DFT results

crystal  symmetry  case  method  result  measured
orthorhombic In₂TiO₅  Pnma, No. 62  -  r2SCANh  calculated direct band gap 3.64 eV; D_calc 6.30 g/cm³  density 6280 kg/m³
NaCuSe  P63/mmc  -  r2SCAN meta-GGA  V/N 19.9 Å^3/atom  NaCuSe (P4/nmm): volume 19.11 Å³/atom (diffraction)
cubic Rb₂PdH₆  Fm-3m, No. 225  point defect Hᵢ  r2SCAN, against HSE06's band edges  donor level of interstitial hydrogen below the conduction-band minimum 1.91 eV; acceptor level position above Ev 3.81 eV; deepest defect level measured from the nearest band edge 1.91 eV  -
tetragonal SrCN₂  I4/mcm, No. 140  compare: structure  LDA against the same structure  LDA energy relative to the lower-energy structure reported for its trial 7 meV/atom  -
tetragonal Zr₃V₂As₃ (001) surface  P4/nmm, No. 129  -  r2SCAN+rVV10  specific surface energy 0.72 J/m²  -
half-Heusler NiZnSb  -  -  r2SCAN meta-GGA  D_calc 8.03 g/cm³; energy relative to competing phases -31 meV/atom; E_coh per atom 3.13 eV/atom; electronic DOS g(EF) 0.36 per eV per atom  -
tetragonal Ca₂CdN₂  I4/mmm, No. 139  neutral point defect V(N)  r2SCAN+rVV10  change in total cell magnetization due to one vacancy 0.00 Bohr magnetons  -
tetragonal Rb₂CdSiO₄  I-4, No. 82  -  r2SCAN meta-GGA  V/N 17.0 Å^3/atom  Rb2CdSiO4 (C2221): volume 16.46 Å³/atom (diffraction)
Er2ScNi2  C2/m  no spin  r2SCAN meta-GGA  D_calc 8.10 g/cm³; electronic DOS g(EF) 0.738 per eV per atom  -
tetragonal Mg₁₀Os₄SiH₂₄  I4/m, No. 87  -  r2SCAN meta-GGA  V/N 9.2 Å^3/atom  -
10 um, 2E16/cm3 doped 3C-GaN drift region  -  -  Quantum ESPRESSO (PBE)  reverse breakdown voltage VBR 288 V; log₁₀ J_tun at breakdown -2.77 A/cm²; electron drift velocity at breakdown 1.18 10⁷ cm/s  -
C14 Laves phase Mg₂Cu₃Si  -  -  r2SCAN meta-GGA  enthalpy of formation -0.25 eV/atom  -